Simulation summary

- VPtSi (F-43m): PBE cell volume per atom 16.4 A^3/atom
- ordered CdSe$_{0.5}$Te$_{0.5}$ (No. 59): rev-vdW-DF2 cell volume per atom 25.8 A^3/atom
- cristobalite-type BPO4 (I-4), +1% uniaxial strain along [100]: r2SCAN+D4 cell volume per atom 10.5 A^3/atom; vs observed: unstrained BPO4 (I-4): volume = 10.38 Å³/atom (diffraction)
- AgCuAl (P3m1), +1.2% uniaxial strain along [0001]: EAM (force field) cell volume per atom 15.4 A^3/atom
- SiC3 (P-4m2): PET-MAD-S 1.6+D3(BJ) (machine-learned potential) cell volume per atom 7.9 A^3/atom
- CrTiN$_{2}$ (No. 187): PBEsol cell volume per atom 10.1 A^3/atom
- InYN$_{2}$ (No. 8): PBEsol cell volume per atom 13.4 A^3/atom
- Cd$_{2}$V$_{5}$C$_{3}$ (No. 166): PBE cell volume per atom 12.6 A^3/atom
- Hf3V2Ga3 (P63/mcm): PBE cell volume per atom 17.2 A^3/atom
- GdFe6Si6 (P6/mmm): PBE+U cell volume per atom 12.8 A^3/atom
- ReW3Se4Te4 (P3m1): rVV10 cell volume per atom 23.9 A^3/atom
- tetragonal TiPbO$_{3}$ (No. 99): PBEsol cell volume per atom 12.6 A^3/atom; vs observed: volume = 12.66 Å³/atom (90 K, diffraction)
- ordered Si$_{0.5}$Sn$_{0.5}$ (No. 21): MACE-MPA-0 (machine-learned potential) cell volume per atom 21.8 A^3/atom
- MoP (No. 194), (0001) in-plane biaxial strain of +2%: PBEsol cell volume per atom 14.5 A^3/atom; vs observed: unstrained MoP (P-6m2): volume = 14.35 Å³/atom (diffraction)
- C14 Fe$_{2}$Nb, FM spin arrangement: r²SCAN (remark: doubtful) cell volume per atom 13.7 A^3/atom
- ordered Ge$_{0.5}$Si$_{0.5}$O$_{2}$ (No. 20), (001) in-plane biaxial strain of +1%: PBEsol cell volume per atom 14.8 A^3/atom
- T-La2CuO4 (I4/mmm), +3% biaxial strain in the (001) plane: SevenNet-0 (machine-learned potential) cell volume per atom 14.1 A^3/atom; vs observed: unstrained La2CuO4 (Cmce): volume = 13.58 Å³/atom (diffraction)
- Ba2In2O5 (Ima2): PBEsol cell volume per atom 16.8 A^3/atom; vs observed: volume = 16.97 Å³/atom (diffraction)
- NiCoSi$_{4}$ (No. 123), uniaxially strained by -0.8% along [100]: PBEsol cell volume per atom 12.6 A^3/atom
- PtMoTi$_{2}$Si$_{4}$ (No. 6), under 4 GPa pressure: r²SCAN cell volume per atom 14.5 A^3/atom
- ordered W$_{0.5}$Mo$_{0.5}$O$_{3}$ (No. 123): PBE cell volume per atom 14.0 A^3/atom
- Ru$_{3}$MoZr$_{2}$Si$_{3}$ (No. 38): PET-OMAD-S (machine-learned potential) cell volume per atom 14.9 A^3/atom
- MoWSSe$_{3}$ (No. 156), (0001) in-plane biaxial strain of -0.75%: GFN1-xTB (tight binding) cell volume per atom 18.5 A^3/atom
- AlYO$_{3}$ (No. 74): MACE-MPA-0 (machine-learned potential) cell volume per atom 10.4 A^3/atom; vs observed: AlYO3 (P63/mmc): volume = 12.34 Å³/atom (diffraction)